DFT results

## BaPbBr4 in P2/c, monoclinic
HSE06 results
calculated band gap: 4.28 eV

## NaAg2SeI in Fmm2, orthorhombic
HSE06 results
calculated band gap: 0.98 eV

## LiYNi4B4 in C2, monoclinic
r2SCAN results
calculated band gap: 0.00 eV

## BaAu2O4 in I41/a, tetragonal
HSE06 results
calculated band gap: 3.12 eV

## K2ZrWN4 in I-4
HSE06 results
calculated band gap: 3.51 eV

## Li2GeN2 in P21/c
HSE06 results
calculated band gap: 4.23 eV

## NaLa3CdO6 in R-3c, rhombohedral
r²SCANh results
calculated band gap: 4.79 eV

## BeF2 in P63/mmc
HSE06 results
calculated band gap: 10.05 eV

## Rb2SrSnTe4 in I-42m, tetragonal
HSE06 results
calculated band gap: 1.87 eV

## Tl3BrCl2 in P-3m1, trigonal
HSE06 results
calculated band gap: 2.61 eV

## CsPSO6 in P21/m
HSE06 results
calculated band gap: 7.07 eV

## LiAuF4 in C2/c
r2SCAN results
calculated band gap: 2.68 eV

## La2CuAgSb4 in P-4m2, tetragonal
r2SCAN results
calculated band gap: 0.00 eV

## LaPt2Sn2 in P21/m, monoclinic
r2SCAN results
calculated band gap: 0.00 eV

## marcasite-type OsSb2
rev-vdW-DF2 results
calculated band gap: 0.35 eV
measured: optical gap = 0.21 eV (at 298 K, by diffuse reflectance)

## wurtzite-kesterite Ag2ZnSiS4
r2SCAN results
calculated band gap: 2.25 eV
measured: optical gap = 3.28 eV (at an unstated temperature, by diffuse reflectance spectroscopy)

## BeGaAsTe in R3m, rhombohedral
HSE06 results
calculated band gap: 1.58 eV

## KCaSb in F-43m, cubic
r²SCANh results
calculated band gap: 2.36 eV

## TlRhSnBr6 in P1, triclinic
HSE06 results
calculated band gap: 2.36 eV

## Cs2Rb2BeP2 in R-3m, rhombohedral
HSE06 results
calculated band gap: 1.86 eV

## LiMn2SbO6 in R3, rhombohedral
r2SCAN results
calculated band gap: 0.94 eV

## K2NbVS4 in Pmma, orthorhombic
HSE06 results
calculated band gap: 1.08 eV

## cubic vacancy-ordered double perovskite Rb2TeI6
HSE06 results
calculated band gap: 1.85 eV
measured: Rb2TeI6 (P4/mnc): optical gap = 1.43 eV (optical)

## TmBi2O4Cl in P4/mmm, tetragonal
HSE06 results
remark: 4f levels left out
calculated band gap: 2.44 eV

## RbAuO2 in Cmcm, orthorhombic
HSE06 results
calculated band gap: 3.36 eV

## NaTbSe2 in R-3m, rhombohedral
HSE06 results
remark: 4f levels left out
calculated band gap: 2.59 eV

## RbLi4F5 in Cmcm
r²SCAN0 results
calculated band gap: 10.04 eV

## Pt7ZnSi in Amm2, orthorhombic
r2SCAN results
calculated band gap: 0.00 eV

## BaSr2B2N4 in I4/mmm, tetragonal
HSE06 results
calculated band gap: 3.08 eV

## LiAuCl2 in P42/mcm, tetragonal
HSE06 results
calculated band gap: 3.41 eV

## CsRb2CuO2 in I4/mmm, tetragonal
HSE06 results
calculated band gap: 2.68 eV

## ErFe4P2 in P42/mnm, tetragonal, no spin
r2SCAN results
remark: 4f levels left out
calculated band gap: 0.00 eV